{"formula": "ThCr2Si2-type BaRu2As2", "sg": "I4/mmm", "xc": "SCAN", "average volume per atom [A^3/atom]": 21.2}
{"formula": "tetragonal PbTiO3", "sg": "P4mm", "case": "-3% biaxial strain in the (001) plane", "xc": "LAK", "average volume per atom [A^3/atom]": 13.9, "experiment": "unstrained PbTiO3 (P4mm): volume 12.63 Å³/atom (diffraction)"}